Calculated properties

| formula | symmetry | case | method | remark | result | experiment |
|---|---|---|---|---|---|---|
| Al5GaAs4Sb2 | Cm | - | r2SCAN | doubtful | hole effective mass m_h* harmonically averaged over directions 0.224 m_0 | - |
| tin oxide (SnO2) | P6422 | - | PBE | doubtful | hole effective mass m_h* harmonically averaged over directions 6.424 m_0 | - |
| yttrium bromide (YBr3) | C2/m | two-dimensional structure, 1 layer | PBE+D3(BJ) | doubtful | hole effective mass m_h* harmonically averaged over directions 1.471 m_0 | - |
| ZrNCl | R-3m | sheet, 1 layer | optB88-vdW | - | hole effective mass m_h* harmonically averaged over directions 2.707 m_0 | - |
| K5Sr2P3 | I4/mmm | - | PBE | - | hole effective mass m_h* harmonically averaged over directions 0.631 m_0; polycrystalline shear modulus in the Voigt-Reuss-Hill approximation 11.66 GPa; isotropic Young's modulus in the Voigt–Reuss–Hill (VRH) scheme 29.23 GPa; elastic stiffness constant C11 36.07 GPa; elastic stiffness constant C12 17.60 GPa; elastic stiffness constant C13 9.88 GPa | - |
| ε-InSe | P-6m2 | - | PBE+D3(BJ) | doubtful: the gap is so narrow that the bands may be inverted | hole effective mass m_h* harmonically averaged over directions 0.094 m_0 | InSe (gamma-rhombohedral, R3m): hole mass 0.17 m_e (along c, quoted measured value from earlier work) |
| Pb3SnGe2P6 | P31m | - | LDA | doubtful | hole effective mass m_h* harmonically averaged over directions 0.375 m_0 | - |
| Mg2SnZn3S3Se3 | P31m | - | PBE+D3(BJ) | - | hole effective mass m_h* harmonically averaged over directions 1.196 m_0 | - |
| chromium tungsten molybdenum oxide (CrWMo2O12) | P1 | - | PBEsol | doubtful | hole effective mass m_h* harmonically averaged over directions 1.697 m_0 | - |
| SbAs7S12 | Pm | - | GLLB-SC | doubtful | hole effective mass m_h* harmonically averaged over directions 0.704 m_0 | - |
| Ge3Si3N8 | Imm2 | - | PBEsol | - | hole effective mass m_h* harmonically averaged over directions 0.753 m_0 | - |
| titanium ruthenium oxide (TiRuO3) | R3c | - | r2SCAN+rVV10 | - | hole effective mass m_h* harmonically averaged over directions 1.087 m_0 | - |
| BiTeCl | P63mc | two-dimensional structure, 2 layers | LDA | - | hole effective mass m_h* harmonically averaged over directions 1.745 m_0 | - |
| FeOCl-type ZrNI | - | - | r2SCAN+rVV10 | - | hole effective mass m_h* harmonically averaged over directions 0.403 m_0 | - |
| lithium zinc cadmium chloride (Li4ZnCdCl8) | F-43m | - | PBEsol | doubtful | hole effective mass m_h* harmonically averaged over directions 1.051 m_0 | - |
| Hf2Sn2S3Se5 | Cm | sheet, 1 layer | PBE+D3(BJ) | - | hole effective mass m_h* harmonically averaged over directions 0.325 m_0 | - |
| NaLiCo2O4 | C2/m | - | PBEsol | doubtful | hole effective mass m_h* harmonically averaged over directions 4.427 m_0 | - |
| HfO2 | P42/nmc | - | PBEsol | doubtful | hole effective mass m_h* harmonically averaged over directions 1.256 m_0 | - |
| delta-GaSe | - | two-dimensional structure, 1 layer | PBE+D3(BJ) | - | hole effective mass m_h* harmonically averaged over directions 3.004 m_0 | - |
| SiSSe | - | two-dimensional structure | r2SCAN | - | hole effective mass m_h* harmonically averaged over directions 0.413 m_0; average in-plane Young's modulus of the sheet 105.8 N/m | - |
| Al3PAs2 | P3m1 | - | PBE | - | hole effective mass m_h* harmonically averaged over directions 0.265 m_0; polycrystalline shear modulus in the Voigt-Reuss-Hill approximation 41.93 GPa; isotropic Young's modulus in the Voigt–Reuss–Hill (VRH) scheme 105.4 GPa; elastic stiffness constant C11 135.7 GPa; elastic stiffness constant C12 44.51 GPa | - |
| Cs2TeSe2 | Cmc21 | - | PBE | - | hole effective mass m_h* harmonically averaged over directions 1.615 m_0; enthalpy of mixing ΔH_mix from the Cc end members Cs2Te3 and Cs2Se3 -44.95 meV atom⁻¹ | - |
| potassium silver bromide (KAgBr2) | P-3m1 | - | PBEsol | - | hole effective mass m_h* harmonically averaged over directions 1.000 m_0 | - |
| Li3NbTeS3 | R3m | - | PBEsol | - | hole effective mass m_h* harmonically averaged over directions 1.781 m_0; polycrystalline shear modulus in the Voigt-Reuss-Hill approximation 5.64 GPa; isotropic Young's modulus in the Voigt–Reuss–Hill (VRH) scheme 14.43 GPa; ω_max(Γ) of the simulation cell 476.4 1/cm; enthalpy of mixing ΔH_mix from the P-43m end members Li3NbS4 and Li3NbTe4 -6.579 meV atom⁻¹; ν_H 0.279 | - |
| InGaSeTe | P3m1 | - | r2SCAN | - | hole effective mass m_h* harmonically averaged over directions 0.142 m_0 | - |
| CsCrAsPTe7 | P1 | - | SCAN | doubtful | hole effective mass m_h* harmonically averaged over directions 0.614 m_0 | - |
| Si3C2Ge | C2221 | - | PW91 | - | hole effective mass m_h* harmonically averaged over directions 0.381 m_0 | - |
| In4GaB3Al2Sb10 | C2 | - | r2SCAN | doubtful: the gap is so narrow that the bands may be inverted | hole effective mass m_h* harmonically averaged over directions 0.074 m_0 | - |
| 2H-PbI2 | P-3m1 | sheet, 1 layer | LDA | - | hole effective mass m_h* harmonically averaged over directions 1.041 m_0 | - |
| indium gallium telluride (InGaTe5) | I-4 | - | PBEsol | - | hole effective mass m_h* harmonically averaged over directions 0.289 m_0; polycrystalline shear modulus in the Voigt-Reuss-Hill approximation 17.05 GPa; isotropic Young's modulus in the Voigt–Reuss–Hill (VRH) scheme 40.26 GPa; ω_max(Γ) of the simulation cell 207.8 1/cm; enthalpy of mixing ΔH_mix from the I4/m end members Ga2Te5 and In2Te5 4.807 meV atom⁻¹; ν_H 0.180 | - |
| zirconium tin platinum sulfide (Zr2SnPtS8) | C2/m | - | optB88-vdW | - | hole effective mass m_h* harmonically averaged over directions 0.658 m_0 | - |
| SnGeSeTe | R3m | - | r2SCAN+rVV10 | doubtful | hole effective mass m_h* harmonically averaged over directions 0.186 m_0 | - |